Calculated properties

## tetragonal SrNiAlGe2 (No. 107)
hybrid DFT (HSE06) results
calculated bandgap: 0.00 eV

## tetragonal Li3NbO4 (No. 139), at 6 GPa
DFT (r2SCAN) results
volume change: -4.828 %

## tetragonal Ti2NbSn (No. 123)
r²SCAN+D3(BJ)-ATM results
cell volume per atom: 18.0 Å^3/atom

## trigonal W2Nb2CN (No. 156)
hybrid DFT (HSE06) results
remark: without LO-TO splitting
top zone-centre optical mode: 665 1/cm

## L12 TiCo3 (No. 221), -1.2% biaxial strain in the (111) plane
DFT (LDA) results
cell volume per atom: 10.4 Å^3/atom
experiment: unstrained TiCo3 (Pm-3m): volume = 11.38 Å³/atom (diffraction)

## orthorhombic Cu3Zn (No. 25)
hybrid DFT (HSE06) results
DOS within ~0.2 eV of E_F: 0.229 states/eV per atom
⟨v_F⟩: 10.91 10⁵ m/s

## orthorhombic Y2PtSi (No. 38)
PET-OMAD-S (machine-learned potential) results
remark: without LO-TO splitting
top zone-centre optical mode: 297 1/cm

## monoclinic Hg2GaAl (No. 12)
HSE03 results
θ_D from elastic constants: 139.6 K

## monoclinic Au3In2GaO6 (No. 12)
DFT (r2SCAN) results
remark: without LO-TO splitting
top zone-centre optical mode: 657 1/cm

## tetragonal Y2O2BrI (No. 99)
HSE06+D3 results
remark: without LO-TO splitting
top zone-centre optical mode: 537 1/cm

## cubic MgScCu4 (No. 216), -1% uniaxial strain along [111]
OFR2 results
DOS within ~0.2 eV of E_F: 0.514 states/eV per atom
strain energy E_s: 0.776 meV atom⁻¹
uniaxial normal stress (compression negative): -1.959 GPa

## monoclinic SrCaO4 (No. 12)
MS1 results
remark: doubtful: it relaxed to a cell whose proportions differ from the given one's by over 8%
calculated bandgap: 2.66 eV

## P (R-3m)
r²SCAN+D3(BJ) results
cell volume per atom: 25.6 Å^3/atom
experiment: P (Cmce): volume = 19.03 Å³/atom (293 K, diffraction)

## cubic Co2RuSn (No. 225)
hybrid DFT (HSE06) results
net magnetization: 1.47 μB per atom

## tetragonal PdNi2Ga (No. 123), +0.8% biaxial strain in the (110) plane
hybrid DFT (HSE06) results
remark: doubtful: it relaxed to a cell whose proportions differ from the given one's by over 8%; without LO-TO splitting
top zone-centre optical mode: 239 1/cm

## CuCd2GaSe4 (I-42m)
DFT (LDA) results
remark: doubtful: the gap is so narrow that the bands may be crossed or inverted
calculated bandgap: 0.05 eV